compound & symmetry & case & theory & remark & result & measured \\
\hline
InGa5As6 & Pmm2 & +6.75% shear strain between [001] and [100] & PBEsol & - & energy relative to the unstrained cell 16.56 meV/atom; shear stress 3.325 GPa & - \\
AsCd2I & R3m, #160 & - & HSE06 & - & calculated smallest direct gap 0.549 eV & - \\
ordered Sc0.75In0.25N & P4/mmm, #123 & - & PBEsol & - & lattice constant a 3.187 Å; lattice constant c 9.077 Å; density 5.506 g/cm³; mean distance to the nearest neighbour 2.221 Å & - \\
HfMoN4W2 & P-3m1, #164 & under biaxial strain of -1.2% in the (11-20) plane & PET-MAD-S 1.6 (machine-learned potential) & - & volume 10.3 Å³ per atom & - \\
wurtzite cadmium(II) sulfide & - & under biaxial strain of -2.4% in the (0001) plane & PET-MAD-S 1.6+D3(BJ) (machine-learned potential) & - & energy relative to the unstrained cell 8.090 meV/atom; mean in-plane stress, positive in tension -2.137 GPa & - \\
willemite-II trisilicon tetranitride & I-43d, #220 & +2% [001] uniaxial strain, lateral dimensions fixed & PBE & - & energy relative to the unstrained cell 4.323 meV/atom; uniaxial stress, positive in tension 7.293 GPa & - \\
SrAl3Ga & Cmme & - & PBE+D3(BJ) & doubtful: it includes the strain energy of another functional's geometry & formation energy -0.26 eV per atom & - \\
HfO7TiY2 & Cm, #8 & - & rSCAN & doubtful & electron effective mass 6.48 electron masses & - \\
HT-clinoenstatite magnesium metasilicate & - & -1% uniaxial deformation along [001] & PBE & - & energy relative to the unstrained cell 0.659 meV/atom; uniaxial stress, positive in tension -1.721 GPa & - \\
SnHf2SiO8 & Imm2 & - & HSE06@PBE & - & calculated band gap 4.37 eV & - \\
ordered Ga0.8Al0.2As & Cm, #8 & - & HSE06@PBE & - & calculated smallest direct gap 1.140 eV & Ga0.8Al0.2As (alloy, F-43m): band gap = 1.76 eV (film, low temperature, -400 mV bias, photocurrent onset) \\
μ-phase Fe6Ta7 & - & - & r2SCAN & - & density of states within about 0.4 eV of the Fermi level 0.833 states/eV per atom; spin polarisation near the Fermi level 3.92 %; largest spin moment on one atom 1.912 μB & - \\
ordered In0.5Ga0.5S & - & sheet & PBEsol & - & electron affinity 4.31 eV & - \\
Al4NPAs2 & R3m & - & PET-MAD-S 1.6 (machine-learned potential) & - & volume 18.9 Å³ per atom & - \\
wurtzite CuCl & P63mc & +0.8% uniaxial strain along [1-100] & GFN1-xTB (tight binding) & - & volume 20.9 Å³ per atom & unstrained CuCl (P63mc): volume = 21.25 Å³/atom (diffraction) \\
Li6AsPO8 & P23 & - & r2SCAN & - & electron effective mass 0.68 electron masses & - \\
CrO3 (chromium(VI) oxide) & Ama2, #40 & -3.6% (001) biaxial strain, out-of-plane dimension fixed & PBE+D3(BJ) & - & mean distance to the nearest neighbour 1.623 Å; shortest distance from O to its first shell of neighbours 1.580 Å; longest distance from O to its first shell of neighbours 1.746 Å & - \\
GeTe (germanium monotelluride) & - & sheet & optB88-vdW & - & calculated band gap 0.90 eV & - \\
RuCo3Si4 & R3 & -1% biaxial strain in the (0001) plane & LDA & - & density of states within about 0.2 eV of the Fermi level 0.689 states/eV per atom; spin polarisation near the Fermi level -12.68 %; largest spin moment on one atom 0.130 μB & - \\
MgO7Zn6 & R3m, #160 & - & SevenNet-0+D3(BJ) (machine-learned potential) & - & elastic constant C44 31.21 GPa & - \\
Zr3TiN4 & P4/mmm & +1.5% biaxial strain in the (001) plane & PET-MAD-S 1.6 (machine-learned potential) & without LO-TO splitting & highest zone-center phonon 598 cm⁻¹ & - \\
CdPbSe2 & P3m1, #156 & - & PBEsol & - & density 6.053 g/cm³; mean distance to the nearest neighbour 2.703 Å; lattice constant a 4.322 Å; lattice constant c 8.099 Å; mean distance from the Pb site to its 4 nearest neighbours 2.942 Å & - \\
delafossite AgN2Ta & - & - & PET-MAD-S 1.6 (machine-learned potential) & - & volume 13.5 Å³ per atom & - \\
Ir3Rh & C2/m, #12 & [100], [010] shear strain component = +2.25% & PBEsol & - & density of states within about 0.2 eV of the Fermi level 0.976 states/eV per atom; energy relative to the unstrained cell 4.301 meV/atom; shear stress 4.364 GPa & - \\
BaSrHfSnO6 & P42/mmc & - & PBE & doubtful & hole mass (harmonic mean over directions) 1.151 m_e & - \\
ordered In0.5Ga0.5Te & I222, #23 & under biaxial strain of -1% in the (100) plane & PET-OMat-S (machine-learned potential) & - & volume 30.8 Å³ per atom & - \\
BiSb3Te6 & Cm, #8 & under biaxial strain of +2.4% in the (100) plane & MACE-MPA-0+D3(BJ) (machine-learned potential) & - & energy relative to the unstrained cell 5.401 meV/atom; mean in-plane stress, positive in tension 1.093 GPa & - \\
ordered InGa0.5Al0.5O3 & P-6m2, #187 & under biaxial strain of -4.5% in the (0001) plane & PBE & - & lattice constant a 3.179 Å; lattice constant c 12.59 Å; density 6.364 g/cm³; mean distance to the nearest neighbour 1.962 Å; shortest distance from O to its first shell of neighbours 1.835 Å; longest distance from O to its first shell of neighbours 2.174 Å & - \\
AgGaTe2 (silver gallium ditelluride) & R3m, #160 & - & r2SCAN+rVV10 & doubtful: it includes the strain energy of another functional's geometry & formation energy 0.03 eV per atom & AgGaTe2 (I-42d): formation enthalpy = -140.2 kJ/mol, or -0.3633 eV/atom \\
MgZn2Te3 & P-4m2 & +4.5% shear strain between [100] and [001] & PBE & - & hole mass (harmonic mean over directions) 0.288 m_e & - \\
Ni2Ge3 & P-3m1 & - & r2SCAN & doubtful: it relaxed to a cell whose proportions differ from the given one's by over 8% & volume 14.6 Å³ per atom & - \\
LiS2Sb & C2/c, #15 & +1.6% uniaxial deformation along [010] & PBEsol & - & energy relative to the unstrained cell 0.780 meV/atom; uniaxial stress, positive in tension 0.933 GPa & - \\